| Compound | Space group | Case | Theory | Result | experiment |
|---|---|---|---|---|---|
| monoclinic palladium platinum nickel germanide (PdPtNi₂Ge₂) | P2₁/m | 2/2 superlattice | r²SCAN | density 11.53 g/cm³; mean distance to the nearest neighbour 2.387 Å; lattice constant a 6.189 Å; lattice constant b 3.637 Å; lattice constant c 7.221 Å; β of the conventional cell 90.06 ° | - |
| B8 aluminum arsenide | - | - | r²SCAN | formation energy -0.31 eV/atom | AlAs (F-43m): formation enthalpy -120 kJ/mol (298 K, thermochemical tables) |